Calculated properties

V8Ga4B3C in R3m / MS-B86bl / calculated bandgap 0.0 eV
Co2Pt3Ni in P-3m1 / PET-OMat-S (machine-learned potential) / bulk modulus B0 204 GPa
In4ClI3 in Cmmm, Cl-site Br (Br_Cl), sublattice concentration 1/4 / r²SCAN / lattice constant a 9.630 angstrom / lattice constant b 13.70 angstrom / c-axis lattice parameter 4.867 angstrom / mean distance between the dopant and its 6 nearest neighbours 3.361 angstrom / atomic volume change ΔΩ/Ω0 0.604 %
HgZnS2(11-20) slab in R3m, slab thickness = 7.9 Å / GGA-PBEsol / EA 4.5 eV
HfZrTi2N4 in R-3m, N-site O (O_N) (next to 3 Hf and 3 Ti), O doping level: 6.25% / r²SCAN / density of electronic states g(E) within roughly 0.4 eV on either side of the Fermi level 0.378 states/eV per atom
HgZn2Se2Te in P3m1 / HISS / calculated lowest direct band-gap energy E_dir 1.217 eV / harmonic mean of the directional hole effective masses 0.220 m₀
BeHg5Te6 in Cm, (010) surface, 13.5 Å film / r²SCAN / calculated bandgap 0.8 eV
La2GeMoO8 in I-4, neutral missing Mo atom (V_Mo), supercell size: 48 atoms / r²SCAN / total magnetization of the cell 6 μ_B / maximum site-projected spin moment 1.024 μ_B
Zn2ZrF8 in C2/m / GGA-PBEsol / formation energy per atom -2.9 eV atom⁻¹
MoCo2, (001)-oriented film, ~8 Å slab cut parallel to the {0001} planes of the hexagonal parent structure / HISS / calculated bandgap 0.0 eV
dinickel silicide (Ni2Si) in P4/nmm / r²SCAN / atomic volume 11 A^3/atom [lab value: Ni2Si (P63/mmc): volume = 10.51 Å³/atom (diffraction)]
rock salt stannous selenide in Fm-3m, Sn-site Be (Be_Sn), sublattice concentration 1/27 / HSE (remark: doubtful: it includes the strain energy of another functional's geometry) / substitution energy E_sub 0.2 eV
PtPd9Sn2 in P4/mmm, Sn-site Cd (Cd_Sn), sublattice concentration 1/4 / HSE / density of electronic states g(E) within roughly 0.4 eV on either side of the Fermi level 0.572 states/eV per atom
Mg6RhAg2 in P-3m1 / PET-MAD-S 1.6 (machine-learned potential) / elastic constant C44 21.23 GPa / Hill-averaged Poisson ratio 0.313 / polycrystalline longitudinal sound velocity 4.475 km/s / transverse acoustic velocity vT in polycrystalline form 2.335 km/s / Debye temperature ΘD from the average sound velocity 295.8 K
C15 TaV2 in Fd-3m, Ta-site In (In_Ta), sublattice concentration 1/8 / MACE-MPA-0 (machine-learned potential) / substitution energy E_sub 1.0 eV
Cd3HgS4 in Pmn21, (010) surface, 14.3 Å film / GGA-PBEsol / IP 5.9 eV
MgLaNO in Pca21, (100) surface, 5.7 Å film / HISS / calculated bandgap 2.8 eV
HfZrTiN3 in P2/m / r²SCAN / density of electronic states g(E) within roughly 0.4 eV on either side of the Fermi level 0.341 states/eV per atom
WPt14Pd in P4/mmm, Pt-site Ag (Ag_Pt) (site 1 of 5), sublattice concentration 1/28 / r²SCAN / lattice constant a 5.583 angstrom / c-axis lattice parameter 7.846 angstrom / mean distance between the dopant and its 12 nearest neighbours 2.809 angstrom / atomic volume change ΔΩ/Ω0 0.254 %
Ba2ScZrO6 in Fm-3m, Zr-site Mo (Mo_Zr), sublattice concentration 1/4 / GGA-PBEsol (remark: doubtful) / substitution energy E_sub -0.3 eV
beta-diarsenic tritelluride in R-3m, Te-site Cr (Cr_Te) (3-fold site), sublattice concentration 1/21 / MACE-MPA-0 (machine-learned potential) (remark: doubtful: it includes the strain energy of another functional's geometry) / substitution energy E_sub 1.2 eV
PbCd2HgSe4 in I-42m / LDA (remark: doubtful: it includes the strain energy of another functional's geometry) / enthalpy of mixing ΔH_mix from the I-42m end members PbCd3Se4 and PbHg3Se4 1.210 meV/atom
AlPSiS, neutral missing Si atom (V_Si) in a sheet, supercell size: 48 atoms / WC (remark: doubtful) / EA 5.3 eV
europium hydride chloride (EuHCl) in P4/nmm / r²SCAN / elastic constant C44 31.59 GPa / maximum site-projected spin moment 6.803 μ_B / Hill-averaged Poisson ratio 0.240 / polycrystalline longitudinal sound velocity 3.859 km/s / transverse acoustic velocity vT in polycrystalline form 2.258 km/s / Debye temperature ΘD from the average sound velocity 281.4 K
In2Ga3Al3N8 in R3m / r²SCAN / lattice constant a 3.012 angstrom / c-axis lattice parameter 59.55 angstrom
SrTl in Pm-3m / r2SCAN+D3(BJ) / atomic volume 33 A^3/atom [lab value: volume = 32.58 Å³/atom (diffraction)]
Ti6MnP2 in P31m, Ti-site vanadium (12-fold site), sublattice concentration 1/18 / r²SCAN / density of electronic states g(E) within roughly 0.4 eV on either side of the Fermi level 0.932 states/eV per atom
Cs2AgRhF6(110) slab in Fm-3m, slab thickness = 6.2 Å / GGA-PBEsol / IP 4.9 eV
LaNiAgSi2(100) slab in P4/nmm, slab thickness = 8.3 Å / r²SCAN / density of electronic states g(E) within roughly 0.2 eV on either side of the Fermi level 0.577 states/eV per atom
Mg2Au3Ag4 in C2/m / PET-OMat-S (machine-learned potential) / Hill shear modulus 26.63 GPa / Young's modulus (Voigt–Reuss–Hill average) 72.73 GPa / Hill-averaged Poisson ratio 0.365 / polycrystalline longitudinal sound velocity 3.367 km/s / transverse acoustic velocity vT in polycrystalline form 1.551 km/s / Debye temperature ΘD from the average sound velocity 199.1 K
Nb3Au2 in I4/mmm, Au-site Zn (Zn_Au), sublattice concentration 1/10 / HSE / substitution energy E_sub 0.1 eV
Hf2AgCu(110) slab in P4mm, slab thickness = 7.0 Å / r²SCAN / density of electronic states g(E) within roughly 0.2 eV on either side of the Fermi level 0.726 states/eV per atom